First-principles data

At the DFT (PBE) level, ordered VTa₀.₅Nb₀.₅O₄ (space group No. 12) (+3% uniaxial deformation along [100]) shows a longest distance from Nb to its first shell of neighbours of 2.017 Å and a mean transverse strain of -1.128 %. At the PET-OMAD-S (machine-learned potential) level, Pb2STe (space group R-3m) (+0.5% biaxial strain in the (11-20) plane) shows an energy relative to the unstrained cell of 0.375 meV/atom and a mean in-plane stress, positive in tension of 0.406 GPa. At the PBE+D3(BJ) level, tetradymite-type Bi₂Se₂Te (+0.8% uniaxial deformation along [112̄0]) shows a theoretical band gap of 0.50 eV. In the lab, unstrained Bi2Se2Te (alloy, R-3m) shows a band gap of 0.25 eV (ARPES at 10-80 K). According to optB88-vdW, ordered Ta₀.₂Nb₀.₈C (space group No. 187) has a theoretical band gap of 0.00 eV. At the PBE+D3 level, ZnSiO₃ (space group No. 8) (+1% uniaxial deformation along [001]) shows a theoretical band gap of 1.12 eV. According to DFT (PBE), Cs₄RuPtF₁₂ (space group No. 164) has a density of 4.796 g/cm³, a mean distance to the nearest neighbour of 2.237 Å, a lattice constant a of 6.340 Å, a lattice constant c of 10.50 Å and a mean distance from the Ru site to its 6 nearest neighbours of 1.950 Å. According to PET-OMat-S (machine-learned potential), SmB3O6 (space group C2/c) has a volume of 10.2 Å³/atom. When it is measured, the volume is 10.00 Å³/atom (diffraction). According to HSE06 hybrid DFT, an ultrathin sheet of Sn₂SiS₆ has a theoretical band gap of 2.14 eV. At the rSCAN level, CuPt-ordered Ga2AsSb (space group R3m) (remark: doubtful) shows a density of states within about 0.2 eV of the Fermi level of 0.015 states/eV per atom. At the rev-vdW-DF2 level, CdGeSb₂Te₅ (space group No. 156) (biaxially strained by -2% in the (0001) plane) shows an energy relative to the unstrained cell of 5.469 meV/atom and a mean in-plane stress, positive in tension of -1.472 GPa. At the DFT (PBEsol) level, a sheet of HfSn3S8 (+1% biaxial strain in its plane) shows a mean distance to the nearest neighbour of 2.564 Å, a height between the outermost atoms of 2.919 Å, a shortest distance from Hf to its first shell of neighbours of 2.560 Å and a longest distance from Hf to its first shell of neighbours of 2.560 Å. According to PET-MAD-S 1.6 (machine-learned potential), InGaN2 (space group P3m1) has a lowest optical phonon at the zone centre (negative if imaginary) of 112.0 cm⁻¹.